Measurements on Rb2Te (phase not stated) find a band gap of 3.3 eV. With HSE12s+SOC, we obtain for alpha-dirubidium telluride a computed band gap of 2.33 eV.
Calculations on the V3W3Ge2(10-10) surface (R32) (3.9 Å slab) with r2SCAN yield a computed band gap of 0.00 eV.
Calculations on Y3NiGa3Sn2 (P-62m) with SOGGA yield a computed band gap of 0.00 eV.
With LDA, we obtain for a sheet of ScBi2SbSe6 (Cm) (1 layer) a computed band gap of 0.81 eV.
Calculations on Ti6As2O (C2/m) with WC yield a computed band gap of 0.00 eV.
Calculations on PrZnSbO (P4/nmm) with HSE06 yield a computed band gap of 0.82 eV.
Calculations on a 2D sheet of CaPb2O2Cl2 (C2/m) (1 layer thick) with HSE06 yield a computed band gap of 4.18 eV.
With HSE06, we obtain for the Zr2Sn(10-10) surface (P63/mmc) (8.7 Å slab) a computed band gap of 0.00 eV.
Calculations on the WMoRu6(10-11) surface (P-3m1) (8.3 Å slab) with HSE06 yield a computed band gap of 0.00 eV.
When ZnSnAs2 (I-42d) is measured, the band gap is 0.65 eV. With SOGGA11, we obtain for chalcopyrite zinc tin diarsenide a computed band gap of 0.16 eV.
Calculations on the (010) surface of Na2US3 (C2/m) (17.8 Å film) with rVV10 yield a computed band gap of 0.00 eV.
Calculations on the MgPdAuZn(110) surface (F-43m) (8.8 Å slab) with HSE06 yield a computed band gap of 0.00 eV.
Measurements on bulk Mo (phase not stated) find a band gap of 0 eV (a metal, no gap). Calculations on the (001) surface of Mo (Pm-3n) (3.1 Å film) with HSE06 yield a computed band gap of 0.00 eV.
With HSEsol, we obtain for Ca3SbBr3 (Pm-3m) a computed band gap of 2.42 eV.
Calculations on yttrium disulfide (P-1) with HSE06 yield a computed band gap of 2.87 eV.
Calculations on the Mg2InBi(001) surface (Pmmn) (10.5 Å slab) with HSE06 yield a computed band gap of 0.00 eV.
With HSEsol, we obtain for the HgZn2Te3(010) surface (Cc) (13.2 Å slab) a computed band gap of 1.78 eV.
With HSE06, we obtain for the Pt2ZnSi2(110) surface (C2/m) (4.1 Å slab) a computed band gap of 0.00 eV.
Calculations on the (110) surface of Zr2PdAl (P4/mmm) (6.4 Å film) with r2SCAN yield a computed band gap of 0.00 eV.
With r2SCAN, we obtain for the SrRh2Sn2(101) surface (I4/mmm) (12.3 Å slab) a computed band gap of 0.00 eV.
With LDA, we obtain for beta-bismuth iron oxide (Pnma) (remark: not the ground state) a computed band gap of 0.00 eV.
Calculations on the Au5Ag6Cu(001) surface (Immm) (18.1 Å slab) with vdW-DF2 yield a computed band gap of 0.00 eV.
Calculations on Ag7Cu2 (R-3) with PBEsol yield a computed band gap of 0.00 eV.
Calculations on the (001) surface of YNiIn2 (Cmcm) (3.6 Å film) with r2SCAN yield a computed band gap of 0.00 eV.